When anti-CdI2-type Ta2C (10-10) (film thickness 16.1 Å) is calculated with r2SCAN meta-GGA, the density of states within about 0.2 eV of the Fermi level is 0.511 states/eV per atom.
We ran DFT (PBEsol) on baddeleyite-type TiO2 (010) (P2_1/c) (film thickness 4.9 Å) and found that its electron affinity is 3.82 eV. As measured, TiO2 (phase not stated) has an electron affinity of 4.1 eV (from conduction band minimum versus vacuum).
When a sheet of InTe (R3m) (1 layer) is calculated with PBE+D3(BJ) (remark: doubtful), the mean electron effective mass is 0.15 m_e.
When a Pb_i[0] center in rock-salt PbSe (Fm-3m) (Pb-rich case, periodic cell with 32 atoms) is calculated with MACE-MPA-0 (machine-learned potential), the formation energy is 1.94 eV.
When a Ga_i[0] center in Ga4SeS3 (Pm) (32 atoms/cell) is calculated with DFT (PBEsol), the largest shift of a host atom is 0.822 Å.
When Sr2HfZrO6 (001) (P2_1/c) (film thickness 11.7 Å) is calculated with DFT (PBEsol), the electron affinity is 2.15 eV.
We ran DFT-LDA on C15 ZrV2 (Fd-3m) and found that its density of states within about 0.4 eV of the Fermi level is 1.676 states/eV per atom.
When Si6Ge2CSn3 (Cm) is calculated with r2SCAN meta-GGA, the formation energy is 0.32 eV/atom.
We ran DFT (PBEsol) on the (001) surface of stolzite (PbWO4) (film thickness 6.0 Å) and found that its ionization energy is 6.11 eV.
We ran DFT (PBEsol) on a Ti_In center in ScInN2 (R-3m) (+1.6% biaxial strain in the (0001) plane (cubic {111}), 25% Ti substitution) (remark: doubtful) and found that its net spin moment of the cell is 0.217 μB and its largest spin moment on one atom is 0.107 μB.
When Ti2AgIn (110) (P4mm) (film thickness 4.6 Å) is calculated with DFT-LDA, the density of states within about 0.2 eV of the Fermi level is 1.469 states/eV per atom.
When chalcopyrite ZnGeP2 (110) (I-42d) (film thickness 3.9 Å) is calculated with GLLB-SC, the computed smallest direct gap is 2.388 eV. Experimentally, bulk ZnGeP2 (chalcopyrite, I-42d) has a smallest direct gap of 2.37 eV (300 K, A transition, pseudodirect material).
We ran DFT-LDA on rock-salt CaTe (110) (Fm-3m) (film thickness 6.7 Å) and found that its surface energy is 0.83 J/m2.
When Ga3Al5N8 (P3m1) is calculated with DFT (PBEsol), the lattice constant a is 3.138 Å and the lattice constant c is 20.27 Å.
When NiSi2 (Fm-3m) is calculated with DFT (PBEsol), the lattice constant a is 5.403 Å, the density is 4.836 g/cm³, the mean distance to the nearest neighbour is 2.340 Å and the mean distance from Ni to its 8 nearest neighbours is 2.340 Å. When it is measured, a = 5.416 Å (cubic) and the density is 4.89 g/cm³ (cubic).
When La3YO4I4 (I4mm) is calculated with MACE-MPA-0+D3(BJ) (machine-learned potential), the shear modulus (Hill average) is 26.50 GPa, the Young's modulus (Hill average) is 63.71 GPa, the highest zone-centre vibration of the computed cell is 503.4 cm⁻¹, the energy of mixing from LaOI and YOI in the P4/nmm structure is 11.03 meV/atom and the Poisson's ratio (Hill average) is 0.202.
We ran DFT (PBEsol) on K4ZnP2 (R-3m) (under +3% of biaxial strain in the (0001) plane (on the ordered crystal's own axes)) and found that its lattice constant a is 5.745 Å and its lattice constant c is 25.66 Å. Measurements on unstrained K4ZnP2 (R-3m) find a = 5.664, c = 26.101 Å (diffraction).
We ran DFT (PBEsol) on hexagonal Na3Bi (10-10) (P6_3/mmc) (film thickness 9.4 Å) and found that its mean distance to the nearest neighbour is 3.018 Å, its distance between the film's outermost nuclei is 7.587 Å and its shortest distance between two atoms is 2.926 Å.
We ran PBE0@PBE on Ga2AlN3 (11-20) (P3m1) (film thickness 4.7 Å) and found that its computed smallest direct gap is 3.384 eV. Experimentally, Ga2AlN3 (alloy, P63mc) has a band gap of 4.09 eV (film, photoluminescence peak).
When NaCuSe (100) (P4/nmm) (film thickness 8.1 Å) is calculated with r2SCAN meta-GGA, the electron affinity is 2.82 eV.
We ran r2SCAN meta-GGA on O substituting for N (site 5 of 8) in W3Mo5N8 (P3m1) (12.5% O) and found that its lattice constant a is 2.838 Å, its lattice constant c is 23.33 Å, its mean distance from the doped site to its 6 nearest neighbours is 2.296 Å and its change in volume per atom is 0.745 %.
We ran PBE0@PBE on Al2PSb (R3m) and found that its computed band gap is 1.75 eV.
We ran HSE06@PBE on a two-dimensional crystal of Hf3ZrS8 (P2/m) (thickness of 2 layers) and found that its computed smallest direct gap is 2.053 eV.
When a sheet of In2TeSe (P63mc) (1 layer) is calculated with rev-vdW-DF2 (remark: doubtful), the ionization energy is 5.51 eV.
When the (100) surface of Co2GeSi (P21) (4.5 Å film) is calculated with DFT (PBEsol) (remark: doubtful: it includes the strain energy of another functional's geometry), the surface energy is 1.74 J/m2.
When a V_Mg[0] center in wurtzite MgO (P6_3mc) (O-rich case, periodic cell with 48 atoms) is calculated with SevenNet-l3i5 (machine-learned potential), the formation energy is 3.05 eV.
When HfZrO4 (100) (Pmmn) (film thickness 7.1 Å) is calculated with DFT (PBE), the computed band gap is 3.59 eV.
When Mn3CoPt2Ni2 (C2/m) is calculated with revPBE, the density of states within about 0.4 eV of the Fermi level is 1.012 states/eV per atom, the spin polarisation near the Fermi level is -5.84 % and the largest spin moment on one atom is 3.253 μB.
When fluorite-type CoSi2 (111) (Fm-3m) (film thickness 9.2 Å) is calculated with revPBE, the computed band gap is 0.00 eV.
When NaNO2 (110) (Imm2) (film thickness 12.1 Å) is calculated with HSE06@PBE, the computed smallest direct gap is 4.462 eV. Experimentally, bulk NaNO2 (Imm2) has an optical gap of 3.14 eV (293 K).
When a V_N[0] center (next to 2 Hf, 2 Ti and 2 Zr) in Hf2ZrTi2N5 (C2/m) (supercell size: 30 atoms, reference: pure elements) is calculated with r²SCAN+SOC (remark: doubtful: it includes the strain energy of another functional's geometry), the formation energy is 3.41 eV.
We ran PBEsol+D3 on a two-dimensional crystal of Bi2Sb4Te9 (C2/m) (number of layers: 1) and found that its electron affinity is 4.09 eV.